Task: estimate the PBEsol result for AuAlZr2O6 in Pmm2 (at 5 GPa).
Answer: cell parameter a 3.517 angstrom, unit-cell parameter b 8.976 angstrom, cell parameter along the c axis 4.029 angstrom, ρ 6.560 g cm⁻³, average nearest-neighbour interatomic distance 1.970 angstrom and average distance from the Zr site to its 5 nearest neighbors 2.029 angstrom

Q: What does PBE give for AlC2MgNi6 in #123 (ε_biax = -1.5% in the (001) plane)?
A: The cell parameter a is 3.735 angstrom, the cell parameter along the c axis is 7.694 angstrom, the ρ is 6.613 g cm⁻³, the average nearest-neighbour interatomic distance is 2.033 angstrom, the shortest center-to-vertex distance in the Al coordination polyhedron is 2.574 angstrom and the distance from aluminum to the furthest atom in its first coordination sphere is 2.641 angstrom.

Q: What does r2SCAN give for Hf3Ni2Si3 in Cmcm (-0.8% biaxial strain in the (010) plane)?
A: The cell parameter a is 3.790 angstrom, the unit-cell parameter b is 9.873 angstrom, the cell parameter along the c axis is 12.74 angstrom, the ρ is 10.27 g cm⁻³, the average nearest-neighbour interatomic distance is 2.433 angstrom and the shortest center-to-vertex distance in the Ni coordination polyhedron is 2.259 angstrom.
Measurements on Hf3Ni2Si3 (Cmcm) find a = 3.831, b = 9.862, c = 13.003 Å (diffraction, on the paper's own axes). Measurements on unstrained Hf3Ni2Si3 (orthorhombic, Cmcm) find a density of 9.97 g/cm³ (X-ray density, X-ray diffraction).

Q: What does PBEsol give for Co2Cu in P-3m1 (-2% biaxial strain in the (0001) plane)?
A: The cell parameter a is 2.416 angstrom, the cell parameter along the c axis is 6.171 angstrom, the ρ is 9.655 g cm⁻³, the average nearest-neighbour interatomic distance is 2.396 angstrom, the shortest center-to-vertex distance in the Cu coordination polyhedron is 2.416 angstrom and the distance from copper to the furthest atom in its first coordination sphere is 2.536 angstrom.

Q: What does PBEsol give for C40 NbSi2 in P6422 (+3% uniaxial strain along [1-100])?
A: The cell parameter a is 4.870 angstrom, the cell parameter along the c axis is 6.541 angstrom, the ρ is 5.626 g cm⁻³, the average nearest-neighbour interatomic distance is 2.571 angstrom, the shortest center-to-vertex distance in the Nb coordination polyhedron is 2.598 angstrom and the distance from niobium to the furthest atom in its first coordination sphere is 2.902 angstrom.
When unstrained NbSi2 (C40, P6222) is measured, a = 4.8, c = 6.59 Å and the density is 5.66 g/cm³.

Task: estimate the r2SCAN result for Co3MoRu3Ti in #99 (under 4 GPa).
Answer: cell parameter a 3.683 angstrom, cell parameter along the c axis 7.376 angstrom, ρ 10.36 g cm⁻³, average nearest-neighbour interatomic distance 2.543 angstrom, shortest center-to-vertex distance in the Co coordination polyhedron 2.497 angstrom and distance from cobalt to the furthest atom in its first coordination sphere 2.605 angstrom

Q: What does r2SCAN give for Ruddlesden-Popper Sr2ZrO4 in I4/mmm (-1.5% biaxial strain in the (001) plane)?
A: The cell parameter a is 4.061 angstrom, the cell parameter along the c axis is 12.90 angstrom, the ρ is 5.157 g cm⁻³, the average nearest-neighbour interatomic distance is 2.167 angstrom, the shortest center-to-vertex distance in the Zr coordination polyhedron is 2.031 angstrom and the distance from zirconium to the furthest atom in its first coordination sphere is 2.126 angstrom.

Task: estimate the PBEsol result for Ba3Mn2N6Sr3 in #174 (ε_biax = +1.5% in the (0001) plane).
Answer: cell parameter a 8.031 angstrom, cell parameter along the c axis 5.264 angstrom, ρ 4.906 g cm⁻³, average nearest-neighbour interatomic distance 2.130 angstrom, shortest center-to-vertex distance in the Mn coordination polyhedron 1.700 angstrom and distance from manganese to the furthest atom in its first coordination sphere 1.720 angstrom

Task: estimate the PBEsol result for Cd3Mg3Sb4 in #111 (under 6 GPa).
Answer: cell parameter a 6.480 angstrom, cell parameter along the c axis 6.262 angstrom, ρ 5.665 g cm⁻³ and average nearest-neighbour interatomic distance 2.762 angstrom

Task: estimate the PBEsol result for LuYNi2In in Amm2 (+1% biaxial strain in the (100) plane).
Answer: cell parameter a 3.547 angstrom, unit-cell parameter b 3.861 angstrom, cell parameter along the c axis 14.11 angstrom, ρ 8.525 g cm⁻³, average nearest-neighbour interatomic distance 2.613 angstrom and shortest center-to-vertex distance in the Lu coordination polyhedron 2.739 angstrom

Q: What does PBE give for Ba3CdO9Ta2 in #164 (ε_biax = +0.75% in the (0001) plane)?
A: The cell parameter a is 5.995 angstrom, the cell parameter along the c axis is 7.316 angstrom, the ρ is 7.513 g cm⁻³, the average nearest-neighbour interatomic distance is 2.206 angstrom, the shortest center-to-vertex distance in the Ba coordination polyhedron is 2.944 angstrom and the distance from barium to the furthest atom in its first coordination sphere is 3.034 angstrom.
Experiment gives unstrained Ba3CdO9Ta2 (P-3m1) a = 5.871, c = 7.242 Å (powder XRD).

Task: estimate the rev-vdW-DF2 result for CuGaO2 in #36.
Answer: cell parameter a 3.201 angstrom, unit-cell parameter b 5.859 angstrom, cell parameter along the c axis 9.995 angstrom, ρ 5.855 g cm⁻³, average nearest-neighbour interatomic distance 1.888 angstrom and shortest center-to-vertex distance in the O coordination polyhedron 1.837 angstrom
Experimentally, CuGaO2 (R-3m) has a density of 6.034 g/cm³ (X-ray).

Task: estimate the PBEsol result for AlAsO4 in #152 (ε_biax = +4.5% in the (0001) plane).
Answer: cell parameter a 5.277 angstrom, cell parameter along the c axis 11.13 angstrom, ρ 3.080 g cm⁻³, average nearest-neighbour interatomic distance 1.707 angstrom, shortest center-to-vertex distance in the Al coordination polyhedron 1.760 angstrom and distance from aluminum to the furthest atom in its first coordination sphere 1.761 angstrom
As measured, unstrained AlAsO4 (P3121) has a = 5.027, c = 11.213 Å (293 K, diffraction). As measured, unstrained AlAsO4 (trigonal, P3121) has a density of 3.25 g/cm³ (298 K).

Task: estimate the PBE result for Ge4ScV in #22 (ε_biax = +1% in the (010) plane).
Answer: cell parameter a 5.148 angstrom, unit-cell parameter b 8.700 angstrom, cell parameter along the c axis 9.018 angstrom, ρ 6.354 g cm⁻³, average nearest-neighbour interatomic distance 2.694 angstrom and shortest center-to-vertex distance in the V coordination polyhedron 2.700 angstrom

Q: What does PBEsol give for N6NbTa5 in #146 (under 6 GPa)?
A: The cell parameter a is 5.363 angstrom, the cell parameter along the c axis is 18.10 angstrom, the ρ is 11.95 g cm⁻³ and the average nearest-neighbour interatomic distance is 1.958 angstrom.

Task: estimate the PBE+D3(BJ) result for HfSSe in #6 (ε_biax = -1% in the (001) plane).
Answer: cell parameter a 6.262 angstrom, unit-cell parameter b 3.622 angstrom, cell parameter along the c axis 11.93 angstrom, ρ 7.107 g cm⁻³, average nearest-neighbour interatomic distance 2.569 angstrom and shortest center-to-vertex distance in the Se coordination polyhedron 2.641 angstrom